| Compound | Symmetry | Case | experiment | Theory | Remark | Result |
|---|---|---|---|---|---|---|
| ordered YTa0.5Nb0.5O4 | P2 | - | - | LAK | - | electron effective mass 3.46 m₀ |
| As3GaTi2 | P-6m2 | neutral Ga-site vacancy, 24-atom cell, from the pure elements | - | PBE | - | energy of formation 0.24 eV |
| GaP | - | (110) film, about 12 Å thick | - | PW91 | - | electron affinity 3.98 eV |
| zinc-blende SiGe | F-43m | (110) surface, 9.9 Å film, hydrogen-capped | - | PBE0@PBE | - | ionization potential 5.26 eV |
| HfSe6Zr2 | C2/m | 2D slab, 1 layer | - | PBE+D3(BJ) | - | electron affinity 5.10 eV |
| HfSiO4 (hafnium orthosilicate) | F-43m | - | HfSiO4 (I41/amd): volume 10.73 Å³/atom (diffraction) | SevenNet-l3i5 (machine-learned potential) | - | atomic volume 23.4 Å³/atom |
| HfN3Zr2(001) | I4/mmm | 6.8 Å film | - | PBEsol | - | E_surf 1.66 J/m² |
| ordered In0.75Ga0.25P | Amm2 | Ti-on-In substitution (site 2 of 2), 1 in 12 | In0.75Ga0.25P (P63mc): band gap 1.6 eV (nanostructure, 10 K, photoluminescence assigned to band-to-band emission) | PBEsol | - | calculated largest spacing between adjacent energy levels near the Fermi level 0.830 eV; calculated HOMO-LUMO gap 0.000 eV |
| 1T-TiSe2 | P-3m1 | sheet, 4 layers | - | PBE+D3(BJ) | - | cleaving energy 0.61 J/m² |
| Ag2Al5Cu2Ni | Cm | - | - | MACE-MPA-0 (machine-learned potential) | - | atomic volume 15.2 Å³/atom |
| ordered In0.5Ga0.5As(11-20) | P3m1 | 4.1 Å film | - | r2SCAN | - | mean nearest-neighbour (NN) spacing 2.446 Å; film thickness measured between the outermost atomic centers 2.772 Å; min. internuclear distance 2.397 Å |
| ordered In0.2Ga0.4Al0.4As | Cm | - | - | SevenNet-l3i5 (machine-learned potential) | - | bulk modulus B0 59 GPa |
| GeSiO4 | P21 | - | - | HSEsol | - | calculated largest spacing between adjacent energy levels near the Fermi level 6.013 eV; calculated HOMO-LUMO gap 6.013 eV |
| LaPb3 | P4/mmm | neutral La-site vacancy, under +1% of biaxial strain in the (001) plane, 32-atom cell, La-rich | - | SevenNet-l3i5 (machine-learned potential) | - | energy of formation 2.32 eV |
| Cu3Sn | P63/mmc | Co substituting for Cu, 8.33% Co | - | PBEsol | - | density of states N(E) averaged over approximately EF ± 0.4 eV 0.419 states/eV per atom; spin polarisation in the vicinity of the Fermi level -14.27 % |
| ordered AlTe0.5Se0.25S0.25 | P3m1 | Sn-on-Al substitution (site 2 of 4), 1 in 16 | - | MACE-MPA-0+D3(BJ) (machine-learned potential) | - | substitution energy E_sub 0.69 eV |
| ordered Cd0.5Zn0.5Mo0.5W0.5O4 | P2 | - | - | PBE | doubtful | harmonic average of the effective mass of holes over crystal directions 1.103 m₀ |
| elemental gallium-I(001) | - | 9.0 Å film | Ga (Cmce): mean surface energy 0.767 J/m² (283 to 293 K) | PET-OMAD-S (machine-learned potential) | - | E_surf 0.65 J/m² |
| RuIrSi2 | P4/mmm | - | - | r2SCAN | - | density of states N(E) averaged over approximately EF ± 0.4 eV 0.605 states/eV per atom |
| Si4TiV(010) | Amm2 | 6.9 Å film | - | PW91 | - | density of states N(E) averaged over approximately EF ± 0.2 eV 0.530 states/eV per atom |
| WMoTe4 | Pmn21 | - | - | r²SCAN+rVV10 | - | density of states N(E) averaged over approximately EF ± 0.4 eV 0.249 states/eV per atom |
| TaNb2WO8 | P-1 | - | - | LDA | doubtful: it includes the strain energy of another functional's geometry | excess enthalpy over a mechanical mixture of C2/m Nb3WO8 and C2/m Ta3WO8 -1.111 meV/atom |
| Ga2AlN3 | P3m1 | neutral Al vacancy (site 1 of 2), 36-atom cell, from the pure elements | - | MACE-MPA-0+D3(BJ) (machine-learned potential) | - | energy of formation 8.89 eV |
| MoSeTe | R3m | 2D slab, 4 layers | - | PBE+D3(BJ) | doubtful | vacuum work function 5.31 eV |